Zn2AuGaSe4 [I-42m] was studied in DFT (r2SCAN), where its V/N equals 23.6 Å³ per atom.
Within r2SCAN+rVV10, the (100) surface of Cd4Te3Se [Pmm2] is found to have a surface formation energy of 0.39 J m⁻².
TiZn2Sn [P4/mmm, #123] was studied in Meep, on r2SCAN, where its image contrast of the mask's dense lines equals 91.4 % and its best focus (BF) difference between two pitches on the photomask equals 14.2 nm.
ThCoSb [F-43m, #216] (temperature: 300) was studied in derived from AMSET without the carriers' screening of phonons (r2SCAN's bands fitted to HSE06's, with spin-orbit coupling), and from the phonons' Boltzmann equation (r2SCAN), where its maximum p-type thermoelectric figure of merit at 900 K (κL scaled from 300 K) equals 2.10.
Within strained cells' stresses (r2SCAN+rVV10), BaCdSnP2 [R-3m, #166] (temperature: 600, bands: hse06, carriers: holes, doping: 19) is found to have a longitudinal elastic modulus (AMSET input) of 98 GPa.
Within DFT (r2SCAN), ReRuP [Pnma, #62] is found to have a shear modulus of 143 GPa and an elastic modulus of 370 GPa.
Within DFT (r2SCAN), GeNbOBr5 [Cm, #8] is found to have a density of 3.86 g/cm³, a decomposition energy (negative if stable) of 86 meV atom⁻¹ and a cohesive energy of the solid of 3.61 eV/atom.
Within DFT (r2SCAN), Ag2PtO3 [C2/m] is found to have an E_form of -0.36 eV/atom.
Within DFT (r2SCAN), Na2Ta3S6 [P-62m, #189] is found to have a shear modulus of 37 GPa and an elastic modulus of 94 GPa.
ScIrTe [Pnma, #62] was studied in r2SCAN+rVV10, where its density equals 10.32 g/cm³, its decomposition energy (negative if stable) equals 308 meV atom⁻¹, its cohesive energy of the solid equals 5.55 eV/atom and its DOS at the Fermi level equals 0.15 per eV per atom.
Within r2SCANh, LiCr(TeO3)2 [P3, #143] is found to have an E_form of -1.61 eV/atom.
Within r2SCAN+rVV10, the (102) surface of Pb3La2Sn3S12 [Pmc21] (remark: perhaps lowered by a distortion) is found to have a surface formation energy of 0.61 J m⁻².
Within DFT (PBEsol), NbV3O [P4/mmm, #123] is found to have a density of 7.09 g/cm³, a decomposition energy (negative if stable) of 32 meV atom⁻¹ and a DOS at the Fermi level of 0.55 per eV per atom.
Within hybrid DFT (HSE06), NaVO3 [R3c] is found to have a calculated Eg^dir of 3.63 eV. Experimentally, NaVO3 (C2/c) has a band gap of 3.1 eV (powder, 295 K, diffuse reflectance).
Al4Ti3O12 [C2/m] (temperature: 300) was studied in DFT (r2SCAN), where its r2SCAN Boltzmann-transport lattice thermal conductivity κl along the best-conducting direction at 300 K equals 14.42 W/m·K, its average LTC at 300 K excluding isotope scattering, from r2SCAN Boltzmann transport calculations equals 8.17 W/m·K, its Γ_4ph/Γ_total of heat-carrying phonons at 300 K (r2SCAN, BTE) equals 11.6 %, its phonon MFP at 50% of cumulative κL at 300 K from the Boltzmann transport equation with r2SCAN equals 17.6 nm, its r2SCAN phonon thermal conductivity in the a direction at 300 K from Boltzmann transport theory equals 5.81 W/m·K and its BTE-calculated b-direction phonon thermal conductivity κph at 300 K in r2SCAN equals 14.42 W/m·K.
Within r2SCAN+rVV10, an Y(O2)F(11-22) slab [P-6m2, #187] is found to have a surface formation energy of 0.15 J m⁻².